Within PBE, the (001) surface of B20 RuGe [P213] (7.3 Å film) is found to have an E_vac − E_F of 4.6 eV. Within PBEsol, the (11-20) surface of NiAs-type CrSb [P63/mmc] (5.9 Å film) is found to have a N(E) within ~0.2 eV of E_F of 0.603 states/eV per atom, a spin polarisation in the vicinity of the Fermi level of 42.85 % and a largest local spin magnetic moment μ_spin of 3.266 μB. CdP2 [I4122] was studied in PBEsol, where its volume equals 22 Å³/atom. Measurements on CdP2 (Pna21) find a volume of 23.07 Å³/atom (diffraction). The (100) surface plane of ordered InP0.6As0.4 [I-4m2] (slab thickness = 8.4 Å) was studied in r2SCAN, where its electron affinity χ equals 3.9 eV. SiO2 (silicon dioxide) [C222_1] was studied in PET-MAD-S 1.6 (machine-learned potential), where its volume equals 15 Å³/atom. Measurements on it find a volume of 15.08 Å³/atom (diffraction). Within LDA, Ga_Zn in ilmenite-type zinc tin trioxide [R-3] (1/8 substitution) is found to have a calculated largest spacing between adjacent energy levels near the Fermi level of 1.070 eV and a calculated energy of the lowest unoccupied state relative to the highest occupied state of 0.000 eV. In the lab, undoped ZnSnO3 (R-3) shows a band gap of 3.7 eV (powder, optical absorption). Within SCAN, a neutral Al vacancy (10-fold site) in YCu4Al8 [Immm] (26-atom cell, from the pure elements) (remark: doubtful: it includes the strain energy of another functional's geometry) is found to have an E_form of 0.8 eV. 14H-cadmium(II) iodide was studied in HSE06@PBE, where its calculated E_g equals 3.1 eV. In experiments on CdI2 (phase not stated), the band gap is 3.5 eV. A neutral Te vacancy (next to 1 Ga and 3 Li) in LiGaTe2 [R3m] (28-atom cell, from the pure elements) was studied in LDA (remark: doubtful: it includes the strain energy of another functional's geometry), where its E_form equals 0.8 eV. Neutral V_Ta in 2H-tantalum(IV) selenide (tantalum-rich, 24 atoms/cell) was studied in SevenNet-l3i5 (machine-learned potential) (remark: doubtful: it includes the strain energy of another functional's geometry), where its E_form equals 3.4 eV. Within GFN1-xTB (tight binding), AlIn2GaP4 [Pm] is found to have a volume of 24 Å³/atom. Within PBE0@PBE, the (010) surface plane of LaTaO4 (lanthanum orthotantalate) [P2/c] (slab thickness = 11.3 Å) is found to have a calculated E_g of 6.7 eV. Within PBEsol, the (100) surface plane of RuAl2 [I4/mmm] (slab thickness = 6.3 Å) (remark: doubtful: it includes the strain energy of another functional's geometry) is found to have a γ_surf of 2.6 J/m2. The (100) surface plane of D022 NbPd3 (slab thickness = 3.9 Å) was studied in r2SCAN, where its N(E) within ~0.2 eV of E_F equals 1.119 states/eV per atom. NbC (niobium(IV) carbide) [P6_3/mmc] was studied in PBEsol, where its formation energy per atom equals -0.6 eV per atom. In the lab, NbC (Fm-3m) shows a formation enthalpy of -138.9 kJ/mol (298 K). A neutral Sc-on-Ga antisite in GaSc3O6 [R-3] (40-atom cell, from the pure elements) was studied in PBEsol (remark: doubtful: it includes the strain energy of another functional's geometry), where its E_form equals -4.2 eV. Within PBE0@PBE, MgGeN2 [R3m] is found to have a calculated largest spacing between adjacent energy levels near the Fermi level of 2.204 eV and a calculated energy of the lowest unoccupied state relative to the highest occupied state of 2.204 eV. As measured, MgGeN2 (Pna21) has a band gap of 4.28 eV (film, optical transmittance). Within PBE, the (110) surface plane of MoSi2-type Ti2Pd (slab thickness = 8.8 Å) is found to have a N(E) within ~0.2 eV of E_F of 1.399 states/eV per atom. Within MACE-MPA-0 (machine-learned potential), Ni2In3 [P-3m1] is found to have a volume of 18 Å³/atom. As measured, Ni2In3 (P-3m1) has a volume of 17.65 Å³/atom (diffraction). AgTlSe [Pnma] was studied in PBEsol, where its volume equals 23 Å³/atom. When AgTlSe (Pnma) is measured, the volume is 25.11 Å³/atom (diffraction). T2-V5B2Si was studied in PBEsol, where its N(E) within ~0.4 eV of E_F equals 0.439 states/eV per atom. Within LDA, Y2TaNbO8 [P-1] (remark: doubtful: it includes the strain energy of another functional's geometry) is found to have an alloy formation enthalpy from the P21/c parent compounds YNbO4 and YTaO4 of 0.094 meV atom⁻¹. Neutral C_Si (site 6 of 7) in Si7C [Cm] (carbon-rich, 32 atoms/cell) was studied in PBEsol, where its E_form equals 2.7 eV. HfSn2GeO8 [P2/m] was studied in PBE, where its volume equals 12 Å³/atom. Within r2SCAN, Hf2PtNiSn2 [R3m] (remark: doubtful: it includes the strain energy of another functional's geometry) is found to have a formation energy per atom of -0.9 eV per atom. Within PBEsol, neutral V_C in TiNbCN [R3m] (28-site supercell) is found to have a N(E) within ~0.4 eV of E_F of 0.380 states/eV per atom. The (11-20) surface of CdInAlO4 [R3m] (6.7 Å film) was studied in PBE, where its electron affinity χ equals 4.8 eV. Within HSE06@PBE, the (010) surface plane of InGa2P3 [Imm2] (slab thickness = 5.9 Å) is found to have an ionization potential (IP) of 5.8 eV. A free-standing 2D crystal of Sb2Se2Te [R3m] (layer count 1) was studied in HSE03 (remark: doubtful), where its ionization potential (IP) equals 5.1 eV. W4Mo3N7 [P-6m2] was studied in r2SCAN, where its N(E) within ~0.4 eV of E_F equals 0.540 states/eV per atom. Within GLLB-SC, a free-standing 2D crystal of WSSe [P-3m1] (thickness of 2 layers) is found to have a harmonic mean of the directional hole effective masses of 0.736 m₀. NiCu5 [Cmmm] was studied in PBEsol, where its cell length a equals 3.561 Å, its lattice parameter b equals 10.57 Å, its unit-cell parameter c equals 3.532 Å, its density ρ equals 9.404 g/cm³, its mean nearest-neighbour distance equals 2.486 Å and its smallest interatomic separation equals 2.485 Å.